DFT results

[DFT-HSE06] ZrTiO4 (P2/c, monoclinic): computed band gap = 4.75 eV [experiment: ZrTiO4 (alloy, Pbcn): band gap = 3.65 eV (diffuse reflectance at room temperature)]
[DFT-r2SCAN] Cu2Mg2O3 (P222, orthorhombic): computed band gap = 0.70 eV
[r2SCAN+rVV10] LaThC (R-3m, rhombohedral), no spin: computed band gap = 0.00 eV
[r2SCAN+U] Li9Al13Cr6O30 (P2/m, monoclinic): computed band gap = 2.10 eV
[G0W0 with spin-orbit coupling] Na2W4O13 (P-1, triclinic): computed band gap = 4.98 eV
[DD-RSH-CAM with spin-orbit coupling] ScSn2SbS6 (P1, triclinic): computed band gap = 1.56 eV
[DFT-r2SCAN] TiW2Mn2 (R-3m, rhombohedral): computed band gap = 0.00 eV
[DFT-r2SCAN] Li2B3ON3 (Pmm2, orthorhombic): computed band gap = 0.74 eV
[DFT-HSE06] defect chalcopyrite CdGa2Se4 (I-4, tetragonal): computed band gap = 2.44 eV [experiment: band gap = 2.43 eV (single crystal, photoelectric measurements)]
[DFT-r2SCAN] LaSc2N3 (C2/m, monoclinic): computed band gap = 0.31 eV
[DFT-HSE06] Na2HgO2 (I4/mmm, tetragonal): computed band gap = 2.95 eV
[DFT-r2SCAN] BaHgO2 (I4/mcm): computed band gap = 2.17 eV
[DFT-HSE06] KCdOF (P6_3mc, hexagonal): computed band gap = 2.73 eV
[vdW-DF-cx] Tl2Sb2SeS3 (P-1, triclinic): computed band gap = 0.50 eV
[DFT-r2SCAN] NbCrPt5 (Cm, monoclinic): computed band gap = 0.00 eV
[DFT-r2SCAN] LaTiTaN4 (Pbca): computed band gap = 1.21 eV